DFT results

We ran r2SCAN meta-GGA on Cs$_2$TlCuF$_6$ (Fm$\bar{3}$m) and found that its ρ is 5.86 g cm⁻³, its energy relative to competing phases is 26 meV per atom and its cohesive energy E$_c$ is 3.64 eV atom⁻¹.
We ran r2SCAN+U on Sr$_2$NiFeO$_6$ (Fm$\bar{3}$m) and found that its V/N is 11.2 Å^3/atom.
We ran r2SCAN meta-GGA on BaCu4S3 (P4/mmm) and found that its calculated band gap is 0.37 eV.
We ran r2SCAN meta-GGA on D022 VPt$_3$ and found that its ΔE$_f$ is -0.52 eV atom⁻¹. When it is measured, the formation enthalpy is -110 kJ/mol (direct synthesis calorimetry at 1473 K).
We ran r2SCAN meta-GGA on LaMoRu4Ge3 (I4mm) and found that its ρ is 9.49 g cm⁻³, its energy relative to competing phases is 21 meV per atom, its cohesive energy E$_c$ is 5.62 eV atom⁻¹ and its electronic DOS g(E$_F$) is 0.35 per eV per atom.
We ran r2SCAN meta-GGA on CuMg$_2$Mn$_3$O$_8$ (Cm) and found that its maximum local moment m$_{max}$ is 3.27 Bohr magnetons, its magnetization is 0.81 T and its lowest energy among non-FM spin configurations, referenced to FM is 2.2 meV per magnetic atom.
We ran r2SCAN, under hydrostatic pressure on LiBO2 (P21/c) and found that its bulk modulus under hydrostatic pressure is 34 GPa.
We ran r2SCAN+U+rVV10 on WICl$_2$ (C2) and found that its calculated band gap is 2.87 eV.
We ran r2SCAN+rVV10 on Re$_3$Te$_2$S$_2$Cl (P$\bar{1}$) and found that its V/N is 24.1 Å^3/atom.
When BaCaAg (Pnma) is calculated with r2SCAN meta-GGA, the ρ is 4.25 g cm⁻³, the energy relative to competing phases is 31 meV per atom, the cohesive energy E$_c$ is 2.51 eV atom⁻¹ and the electronic DOS g(E$_F$) is 0.75 per eV per atom.
We ran r2SCAN meta-GGA on Hf$_9$Zr$_4$Fe$_{23}$ (C2/m) and found that its maximum local moment m$_{max}$ is 2.56 Bohr magnetons, its magnetization is 0.89 T, its abs(P(E$_F$)) is 3 % and its lowest energy among non-FM spin configurations, referenced to FM is 100 meV per magnetic atom.
When zinc-blende cadmium sulphide (F$\bar{4}$3m) (start: r²SCAN) is calculated with G₀W₀@r2SCAN, the smallest direct quasiparticle gap from G0W0 on top of r2SCAN is 2.40 eV and the direct QP gap minus fundamental QP gap (G_0W_0 from r2SCAN) is 0.00 eV. In experiments on it, the band gap is 2.4 eV (sphalerite).